DFT-LDA run on rhombohedral hafnium indium sulfide (HfInS2) (R-3m, rhombohedral) finished: electronic density of states near the Fermi level (within about 0.2 eV) = 0.425 states/eV per atom, mean magnitude of the group velocity on the Fermi surface = 5.782 10⁵ m/s
PET-OMat-S (machine-learned potential) run on tetragonal rubidium chromium bromide (Rb2CrBr4) (I4/mmm, tetragonal) finished: K0 = 16 GPa
AM05 run on tetragonal Zn2AlPN4 (I-4, tetragonal) finished: ΔHf = -0.83 eV per atom
DFT (PBEsol) run on cubic cesium gold bromide (Cs2AuBr) (Fm-3m, cubic) finished: volume = 37.6 Å³ per atom
DFT (PBEsol) run on tetragonal Bi2O2Se (I4/mmm, tetragonal), uniaxial [001] strain of +1% (remark: doubtful) finished: κ_lat ⊥ c at 300 K = 3.236 W/(m K); vs expt.: unstrained Bi2O2Se (I4/mmm): thermal conductivity = 1.74 W/(m K) (single crystal, in the basal plane, 300 K, frequency-domain thermoreflectance)
vdW-DF run on tetragonal copper mercury tin sulfide (Cu2HgSnS4) (I-42m, tetragonal), +2% uniaxial deformation along [110], cell otherwise fixed finished: strain energy = 2.458 meV per atom, longitudinal stress in uniaxial tension (+) or compression (−) = 1.624 GPa
r2SCAN-L run on tetragonal Cu2STe (P-4m2, tetragonal), +0.8% equibiaxial strain in (100) finished: electronic density of states near the Fermi level (within about 0.2 eV) = 0.671 states/eV per atom, mean magnitude of the group velocity on the Fermi surface = 4.380 10⁵ m/s, strain energy = 0.249 meV per atom, average in-plane stress (σxx + σyy)/2 (tensile > 0) = 0.617 GPa
rev-vdW-DF2 run on trigonal mercury gallium chloride (HgGaCl) (P3m1, trigonal) finished: minimum optical phonon frequency ω_min at the Γ point (imaginary modes negative) = 65.44 1/cm
HSE06 hybrid DFT run on Mn3Pt (Pm-3m) finished: net magnetic moment μ = 2.94 μB/atom
DFT (PBEsol) run on cubic ScAuPtZn intermetallic (F-43m, cubic) finished: volume = 16.3 Å³ per atom
PET-MAD-S 1.6+D3(BJ) (machine-learned potential) run on rhombohedral strontium palladium bromide (SrPdBr6) (R-3, rhombohedral) finished: C44 = 12.33 GPa, Poisson's ratio (Voigt–Reuss–Hill average) = 0.347, speed of sound (longitudinal, polycrystalline) = 2.982 km s⁻¹, speed of sound (shear waves, polycrystal) = 1.442 km s⁻¹, θD from the mean sound velocity = 155.8 K
HSE06 hybrid DFT run on tetragonal SnGe2SiO8 (P-4, tetragonal) finished: ΔHf = -1.89 eV per atom
PET-OMAD-S (machine-learned potential) run on Ir2Hg5 (C2/m), on the lattice of Ir2Ag5 (remark: without LO-TO splitting) finished: top zone-centre optical mode = 171 1/cm
TM run on idealized high-cristobalite GaPO4 finished: ΔHf = -2.04 eV per atom; vs expt.: GaPO4 (trigonal, P3121): formation enthalpy = -1413 kJ/mol, or -2.441 eV/atom
r2SCANh run on tetragonal copper aluminum selenide (CuAlSe2) (P4_2/m, tetragonal), +2.25% equibiaxial strain in (001) finished: calculated smallest direct gap = 3.917 eV, strain energy = 1.215 meV per atom, average in-plane stress (σxx + σyy)/2 (tensile > 0) = 0.446 GPa; vs expt.: unstrained CuAlSe2 (chalcopyrite, I-42d): band gap = 2.67 eV (298 K)
r2SCAN+SOC run on hexagonal strontium lithium antimonide (SrLiSb) (P-6m2, hexagonal) finished: volume = 28.8 Å³ per atom; vs expt.: SrLiSb (Pnma): volume = 27.29 Å³/atom (diffraction)
DFT (PBEsol) run on TaPd (P4/mmm) finished: C13 = 163.6 GPa, C33 = 370.0 GPa, C44 = 129.1 GPa, Drude plasma energy ħω_p averaged over directions = 6.555 eV, intraband plasma frequency ωp (E ∥ ab) = 6.570 eV, c-axis Drude plasma frequency = 6.527 eV
DFT-LDA run on orthorhombic Ta2V3 intermetallic (Fmmm, orthorhombic) finished: electronic density of states near the Fermi level (within about 0.2 eV) = 1.380 states/eV per atom
optB88-vdW run on orthorhombic GaInNAs (Pmn2_1, orthorhombic), -1% equibiaxial strain in (001) finished: volume = 19.2 Å³ per atom
SCAN run on Sr3CaHg2Ge2 (P-4m2) finished: volume = 28.2 Å³ per atom
HSEsol run on AlSb (F-43m), +2% biaxial strain in the (111) plane finished: calculated bandgap energy = 1.37 eV; vs expt.: unstrained AlSb (zincblende, F-43m): band gap = 1.6 eV (0 K)
HISS run on monoclinic GaAl3N3P (Cm, monoclinic), -3% equibiaxial strain in (010) finished: volume = 12.1 Å³ per atom
DFT-LDA run on monoclinic Cu4Ni intermetallic (C2/m, monoclinic) finished: ΔHf = 0.01 eV per atom
DFT (PBEsol) run on monoclinic double perovskite Sr2CrSbO6 (C2/m, monoclinic) finished: maximum atom-resolved spin moment = 2.461 μB; vs expt.: Sr2CrSbO6 (P-1): ordered moment = 2.368 μB (for Cr, 2 K, neutron powder diffraction)